## tetragonal Mg₂ZnCdIn₂ (P4̄m2, No. 115)
r2SCAN+D4 results
volume: 23.0 Å³/atom

## zinc-blende SiGe, -1% biaxial strain in the (110) plane
AM05 results
theoretical band gap: 0.49 eV
expt.: Si0.5Ge0.5 (alloy, amorphous): optical gap = 1.43 eV (film, hydrogenated a-Si,Ge:H, about 50 at.% Ge, magnetron sputtered, Tauc plot)

## rhombohedral Mg₂HfTiO₆ (R3, No. 146), -0.75% uniaxial strain along [0001]
HISS results
theoretical band gap: 6.23 eV

## trigonal Al₆As₅Sb (P3m1, No. 156), on the lattice of Ga6As5Sb
r2SCAN results
mean distance to the nearest neighbour: 2.474 Å
mean distance from the Al site to its 4 nearest neighbours: 2.490 Å

## CuAl4InO8 (R3m)
LDA results
mean electron mass: 0.38 m_e

## monoclinic Te₃SeO₈ (Pm, No. 6)
PBEsol results
theoretical band gap: 3.26 eV

## tetragonal Al₂AsBi (I4̄2d, No. 122)
LC-ωPBE results
theoretical band gap: 5.50 eV

## rhombohedral In₃Ga₂As₅ (R3m, No. 160), on the lattice of In3Ga2P5
HISS results
theoretical smallest direct gap: 1.264 eV

## orthorhombic Sr₃GeO (Imma, No. 74)
OFR2 results
volume: 25.2 Å³/atom
expt.: Sr3GeO (Pnma): volume = 25.73 Å³/atom (diffraction)

## NaTlInNbTe4 (I222)
PBEsol results
energy of formation: -0.32 eV/atom

## CrMn2Ni (P4/mmm)
optB88-vdW results
remark: doubtful
density of states within about 0.2 eV of the Fermi level: 0.962 states/eV per atom
mean Fermi velocity: 2.234 10⁵ m/s
spin polarisation near the Fermi level: -18.33 %
largest spin moment on one atom: 3.100 μB

## cubic ScHfMo₄ (F4̄3m, No. 216), at 5 GPa
HSE06 results
theoretical band gap: 0.00 eV

## cubic Na₃TeF (Pm3̄m, No. 221)
HSE06 results
theoretical smallest direct gap: 3.429 eV

## hexagonal TaRh₃ (P6₃/mmc, No. 194), on the lattice of WRh3
r2SCAN results
lowest optical phonon at the zone centre (negative if imaginary): 107.8 cm⁻¹

## orthorhombic La₂Co₃AgSi₄ (C222, No. 21)
r2SCAN results
mean distance from Co to its 4 nearest neighbours: 2.352 Å

## cubic LiNbF₆ (Fm3̄m, No. 225)
LDA results
remark: without LO-TO splitting
top optical phonon: 709 cm-1